Computed values

CaAgSb (space group P6$_3$mc) by HSE06 -> calculated E$_{gap}$ 0.6 eV
KLiCdS$_2$ (space group P2/c) by DSH+SOC -> calculated E$_{gap}$ 4.0 eV
CrAlSe$_3$ (space group Cmc2$_1$) by HSE06 -> calculated E$_{gap}$ 1.2 eV
Hf$_3$Se$_4$Te$_2$ (space group C2/m) by HSE06+D3(BJ) -> calculated E$_{gap}$ 0.2 eV
MnCo$_3$ (space group R-3m) by HISS -> calculated E$_{gap}$ 0.0 eV
Ga2Al5N7 (space group R3m) by AM05 -> calculated E$_{gap}$ 2.6 eV
LiYCl$_4$ (space group C2/m), uniaxially strained by +2% along [010] by LDA -> calculated E$_{gap}$ 3.6 eV
HfZrN$_2$O (space group I4mm) by BEEF-vdW -> calculated E$_{gap}$ 1.9 eV
HfSeS (space group P-3m1), superlattice period 4 + 4 by CAM-B3LYP (remark: doubtful: differences from other cells or methods may come from unequal k-meshes, smearings or other settings) -> calculated E$_{gap}$ 3.8 eV
BaAu$_2$As$_2$ (space group P2$_1$/m) by optB86b-vdW -> calculated E$_{gap}$ 0.0 eV
HgCd2STe2 (space group C2) by HSE06 -> calculated E$_{gap}$ 0.9 eV
MgAs2 (space group I4122) by HSE06 -> calculated E$_{gap}$ 1.5 eV
Mg3Zn3S4Se2 (space group P4mm), on the lattice of Mg3Cd3S4Se2 by GW (G₀W₀@HSE06) -> calculated E$_{gap}$ 1.6 eV
half-Heusler LiZnAs (space group F-43m), uniaxially strained by -2% along [110] by TASK -> calculated E$_{gap}$ 1.9 eV [experiment: unstrained LiZnAs (F-43m): band gap 1.51 eV (300 K, optical absorption edge)]
GaAl$_2$BN$_4$ (space group I-42m) by r2SCANh -> calculated E$_{gap}$ 4.4 eV
LiSr$_2$AsO (space group P4/mmm) by B1WC -> calculated E$_{gap}$ 0.7 eV
ScZrCu6 (space group P4/mmm) by r²SCAN -> calculated E$_{gap}$ 0.0 eV
SrCaO4 (space group P2/c) by r2SCAN+D4 -> calculated E$_{gap}$ 3.6 eV
SrGa$_4$S$_7$ (space group C2/c) by CAM-B3LYP -> calculated E$_{gap}$ 5.8 eV
Cu7Ag (space group Fm-3m) by r²SCAN -> calculated E$_{gap}$ 0.0 eV
ZrPt$_2$SSe$_5$ (space group P3m1), uniaxially strained by +0.75% along [0001] by rVV10 -> calculated E$_{gap}$ 0.0 eV
NaBaLaBr$_6$ (space group P3) by HSE06 -> calculated E$_{gap}$ 5.1 eV
chalcopyrite CdGeAs$_2$ (space group I-42d), at p = 2 GPa by HSE06 -> calculated E$_{gap}$ 0.6 eV [experiment: CdGeAs2 (I-42d) at ambient pressure: band gap 0.53 eV]
Mg2SnSiP4 (space group I-4) by HSE06 -> calculated E$_{gap}$ 2.3 eV